Compound; Symmetry; Case; Method; Remark; Result; experiment
(011)-oriented orthorhombic Al20Co3Fe5 surface; #38; -; r²SCAN; -; E_surf 1.7 J/m²; -
(02-1)-oriented triclinic Nb4AuNaBr4F24 surface; #2; -; r2SCAN+rVV10; perhaps lowered by a distortion; E_surf 0.3 J/m²; -
tetragonal MgLi6Se4; #111; -; r²SCAN; -; atomic volume 20 Å^3/atom; -
tetragonal Zn3Ag2SiAs4; #88; -; r2SCAN+rVV10; -; ΔHf 0.0 eV per atom; -
(10-1)-oriented monoclinic AlCoNa2O4 surface; #13; non-spin-polarized; r²SCAN; -; E_surf 1.0 J/m²; -
YInN2; Fd-3m; -; r²SCAN; -; ΔHf -0.9 eV per atom; -
YVCo3; Fm-3m; -; r²SCAN; -; ΔHf 0.0 eV per atom; -
BaSnNbN3; C2; -; r²SCAN; -; magnetic moment 0.0 μ_B/atom; -
Ca4Y2Mn3Al9; P-3m1; -; PBEsol+DMFT at 600 K with a fixed double counting; -; "proportion of states on the magnetic ions at the poorer edge of the DMFT band gap, defined as 0 if the gap is absent or set by a broad band 0.00 %; site-averaged persistent magnetic moment μ_Mn in DMFT 3.28 μB"; -
rhombohedral Y5N4; #166; -; r²SCAN; -; calculated E_gap 0.0 eV; -
trigonal Sn3Cu2SiN4; #143; -; r2SCAN+rVV10; -; atomic volume 14 Å^3/atom; -
tetragonal SrSiAs2; #122; -; r²SCAN; -; magnetic moment 0.0 μ_B/atom; -
monoclinic BeNa2O2; #14; -; r²SCAN; -; atomic volume 12 Å^3/atom; BeNa2O2 (P21): volume = 11.89 Å³/atom (diffraction)
tetragonal Bi3AgRhTiCa; #129; -; r²SCAN; -; ΔHf -0.4 eV per atom; -
rhombohedral FeNb2C; #166; -; r²SCAN; -; bulk modulus 174 GPa; -
monoclinic InCoBaO4; #4; -; r2SCAN+U; -; atomic volume 13 Å^3/atom; -
monoclinic Al5NiMg; #10; -; r²SCAN; -; ΔHf -0.2 eV per atom; -
triclinic NaLi4Sc6Cr3O36C10; #1; -; r²SCAN; -; magnetic moment 0.0 μ_B/atom; -
triclinic NbInBiTe5; #2; -; r2SCAN+rVV10; -; ΔHf -0.4 eV per atom; -
monoclinic TaNi2O4; #10; double counting: following, bands: r2scan, kelvin: 600; r2SCAN+DMFT at 600 K; -; DMFT fractional weight of one magnetic ion species in the states at the poorer gap edge 36 %; -
WSi; P213; -; r²SCAN; -; ΔHf -0.2 eV per atom; -
tetragonal CoCrLuSi2; #129; -; r²SCAN; -; bulk modulus 132 GPa; -
Ag5PO4; P-1; -; PET-MAD, harmonic, on a structure that the potential relaxed and DFT didn't; -; "lowest Γ-point optical phonon frequency from a machine-learned potential (negative if imaginary) 9 1/cm; MLIP highest zone-center phonon frequency without the non-analytical correction 1010 1/cm; phonon ω_min over cell-doubling q (ML potential, < 0 if imaginary) 4 1/cm; imaginary soft-mode frequency from an ML potential (most negative value, 0 if none) 0 1/cm; highest phonon wavenumber calculated with a machine-learning force field 1010 1/cm; average vibrational frequency calculated with a machine-learned force field 290 1/cm"; -
monoclinic HfLa2O5; #15; -; r²SCAN; -; magnetic moment 0.0 μ_B/atom; -